MnOsIrSn (F-43m) / DFT (r2SCAN) / mean atomic volume: 15 Å³/atom
cobalt scandium vanadium sulfide (CoScVS4) (No. 12) / r²SCAN+rVV10 / mean atomic volume: 18 Å³/atom
zirconium oxide (Zr3O) (No. 65) / DFT (r2SCAN) / mean atomic volume: 18 Å³/atom; vs experimental value: Zr3O (R-3c): volume = 17.83 Å³/atom (diffraction)
SiS2 (silicon(IV) sulfide) (No. 137) / DFT (r2SCAN) / mean atomic volume: 22 Å³/atom; vs experimental value: SiS2 (I-42d): volume = 21.34 Å³/atom (diffraction)